orthorhombic Hf3ZrC4 in #65, +1.5% uniaxial deformation along [100]
functional: PET-MAD-S 1.6 (machine-learned potential)
average volume per atom: 12.8 Å^3/atom

Ga2AlAs3 in P3m1
functional: PBE
average volume per atom: 23.7 Å^3/atom

rhombohedral tetraindium tritelluride in #166
functional: LDA
average volume per atom: 28.5 Å^3/atom
observed: In4Te3 (Pnnm): volume 31.62 Å³/atom (diffraction)

rhombohedral BaTiO3 in R3m
functional: PET-MAD-S 1.6 (machine-learned potential)
average volume per atom: 13.0 Å^3/atom
observed: volume 12.83 Å³/atom (diffraction)

cubic BaSrZr2O6 in #225
functional: PBEsol
average volume per atom: 14.4 Å^3/atom

tr3-calcium disilicide, biaxially strained by -1.2% in the (0001) plane
functional: PBE
average volume per atom: 22.1 Å^3/atom
observed: unstrained CaSi2 (P-3m1): volume 22.25 Å³/atom (diffraction)

orthorhombic KAuS in #63, -2.4% uniaxial deformation along [001]
functional: PBEsol
average volume per atom: 26.5 Å^3/atom
observed: unstrained KAuS (Cmcm): volume 26.89 Å³/atom (diffraction)

tetragonal Ti3BC2 in #139, under 16 GPa
functional: PET-OMat-S (machine-learned potential)
average volume per atom: 10.0 Å^3/atom

orthorhombic Sr2PdO3 in #71
functional: SevenNet-0 (machine-learned potential)
average volume per atom: 15.6 Å^3/atom
observed: volume 15.10 Å³/atom (diffraction)

monoclinic KLaZrTiO6 in #10, under 6 GPa
functional: PBEsol
average volume per atom: 12.4 Å^3/atom

trigonal Al2PAs in #156
functional: r²SCAN
average volume per atom: 21.7 Å^3/atom

cubic GaIn3N4 in #215
functional: PET-OMat-S+D3(BJ) (machine-learned potential)
average volume per atom: 14.6 Å^3/atom